rMS-RPBEl gives 2H-MoTe2 [P63/mmc] (+2% uniaxial strain along [11-20]) a theoretical electronic band gap of 0.8 eV. When unstrained MoTe2 (2H (alpha), P63/mmc) is measured, the band gap is 0.96 eV (77 K, scanning tunneling spectroscopy).
HSE06 gives zinc-blende ZnS [F-43m] (-1% uniaxial strain along [001]) a theoretical electronic band gap of 3.2 eV. In the lab, unstrained ZnS (cubic, F-43m) shows a band gap of 3.68 eV (298 K).
PBEsol predicts that MgLi2SiSe4 [I-42m] has a lowest zone-centre optic mode frequency (negative when imaginary) of 65.46 cm⁻¹, a mean high-frequency relative permittivity of 5.098, a directionally averaged long-wavelength refractive index of 2.258 and a linear birefringence (e-ray index minus o-ray index) of -0.020.
PBEsol0+SOC gives Tl2LiAgThO4 [Cm] a theoretical electronic band gap of 3.0 eV.
r2SCAN predicts that VPd7 [I4/mmm] (-1% uniaxial strain along [110]) (remark: without LO-TO splitting) has a highest optical phonon frequency at Γ of 227 cm⁻¹.
rSCAN predicts that Ge7Si [P-43m] has a ΔEf of 0.0 eV atom⁻¹.
LDA predicts that NiCu3In2 [P-3m1] has a volume per atom of 14 A^3/atom.
r²SCAN+rVV10 gives TaNb2P3 [Imm2] a ΔEf of -1.1 eV atom⁻¹.